{"compound": "Zn2NCl", "space_group": "P3m1", "system": "+1% biaxial strain in the (0001) plane", "method": "PBE+D3(BJ)", "remark": "doubtful: the gap is so narrow that the bands may be crossed or inverted", "calculated band gap [eV]": 0.0, "measured": "unstrained Zn2NCl (Pna21): band gap = 3.21 eV"}
{"compound": "cesium hexachlorobismuthate(III)", "space_group": "Fm-3m, No. 225", "method": "HSE06@PBE", "calculated band gap [eV]": 4.9}
{"compound": "Ag2InSbO5", "space_group": "P4mm", "method": "DFT (PBE)", "calculated band gap [eV]": 0.0}
{"compound": "ordered InSe0.125S0.875", "space_group": "P3m1, No. 156", "system": "external pressure of 0.5 GPa", "method": "PBE0@PBE", "calculated band gap [eV]": 2.1}